1. Rb2As3 (Fddd): HSE06 volume per atom 37 Å³/atom
2. Ba2GaNbO6 (Fm-3m): r2SCAN volume per atom 13 Å³/atom
3. 2H-BaCoO3 (P63/mmc): r2SCAN volume per atom 13 Å³/atom; vs experiment: BaCoO3 (P-6m2): volume = 13.11 Å³/atom (diffraction)
4. NbW3C3N (Pmm2): r2SCAN volume per atom 11 Å³/atom
5. NaC4 (Immm): r2SCAN+rVV10 volume per atom 15 Å³/atom
6. ScMgPdIn (F-43m): r2SCAN volume per atom 19 Å³/atom
7. LiNi3B2 (P6222): r2SCAN volume per atom 9 Å³/atom
8. Be3GePN5 (P21): r2SCAN volume per atom 8 Å³/atom
9. LiBaAgSiTe4 (I-4): HSE06+D3 volume per atom 29 Å³/atom
10. trirutile-type MgTa2O6: r2SCAN volume per atom 11 Å³/atom; vs experiment: volume = 11.38 Å³/atom (diffraction)
11. Fe5Co6Al (Immm): r2SCAN volume per atom 11 Å³/atom
12. Zr5Ni4P4 (I4/m): r2SCAN volume per atom 15 Å³/atom
13. ScHfN2 (I41/amd): r2SCAN volume per atom 11 Å³/atom
14. Ca2ScIn2GaO8 (Pmc21): HSE06 volume per atom 12 Å³/atom
15. Ca4CrV3O12 (P-1): r2SCAN volume per atom 11 Å³/atom
16. B19 MoIr: r2SCAN volume per atom 15 Å³/atom; vs experiment: volume = 14.64 Å³/atom (diffraction)